Within r2SCAN+D3(BJ), Ta substituting for Zr in ZrTiSe4 (space group P2/m) (1 in 4) is found to have a density of electronic states g(E) within roughly 0.4 eV on either side of the Fermi level of 0.354 states/eV per atom. Ga(As)⁰ (site 2 of 3) in monoclinic In₄Ga₂As₃Sb₃ (space group Pm, #6) (supercell size: 24 atoms) was studied in HSE, where its density of electronic states g(E) within roughly 0.4 eV on either side of the Fermi level equals 0.148 states/eV per atom. Within r²SCAN, W(Zr) (site 3 of 5) in tetragonal ScZr₁₂Zn₃ (space group P4/mmm, #123) (1/24 substitution) is found to have a substitution energy E_sub of 0.96 eV. Within vdW-DF, a neutral Se interstitial in TaSn2S4Se2 (space group C2/m) (27-atom cell) is found to have a density of electronic states g(E) within roughly 0.4 eV on either side of the Fermi level of 0.264 states/eV per atom. Sn(Ge) (next to 1 Al and 3 Ge) in trigonal AlGeP (space group P3m1, #156) (1/8 substitution) was studied in HSE, where its calculated largest gap near EF equals 1.024 eV and its calculated E_LUMO − E_HOMO equals 1.024 eV. Within HSE, the (010) surface plane of orthorhombic PbN₃Br (space group Pnma, #62) (film 4.2 angstroms in thickness) is found to have an electron affinity of 3.00 eV. Within PBEsol+DMFT, the (001) surface of NiVO4 (space group C2/m) (12.0 Å film) is found to have a max. long-lived d moment (PM state) of 1.154 Bohr magnetons and a largest instantaneous d-electron local moment of 1.489 Bohr magnetons. Ta substituting for U in URhGa5 (space group P4/mmm) (1 in 4) was studied in GGA-PBEsol (remark: doubtful), where its density of electronic states g(E) within roughly 0.4 eV on either side of the Fermi level equals 0.698 states/eV per atom, its near-EF spin polarization equals 1.75 %, its net spin magnetic moment per cell equals 2.32 Bohr magnetons and its highest spin magnetic moment among all atomic sites equals 1.651 Bohr magnetons. tetragonal Ti₅AlSn₂ (space group I4/mcm, #140) was studied in r²SCAN, where its unit cell dimension a equals 10.54 Å, its length of lattice vector c equals 5.180 Å, its ρ_calc equals 5.814 g/cm³, its mean nearest-neighbour distance equals 2.721 Å and its closest atom–atom distance equals 2.590 Å. Experimentally, Ti5AlSn2 (I4/mcm) has a = 10.558, c = 5.262 Å (powder, X-ray Rietveld refinement). A 2D form of monoclinic BiRhBr₆ (space group C2, #5) (thickness of 2 layers) was studied in TM, where its electron affinity equals 4.72 eV. The (101̄0) surface plane of trigonal Sr₂RhGa₆ (space group P3̄m1, #164) (film 15.6 angstroms in thickness) was studied in GGA-PBEsol, where its density of electronic states g(E) within roughly 0.2 eV on either side of the Fermi level equals 0.454 states/eV per atom. A (100) film of Ti6RuFe (about 11 Å thick ({110} on the underlying tetragonal axes), with Mn for the outermost Fe) was studied in AM05, where its E_vac − EF equals 3.63 eV.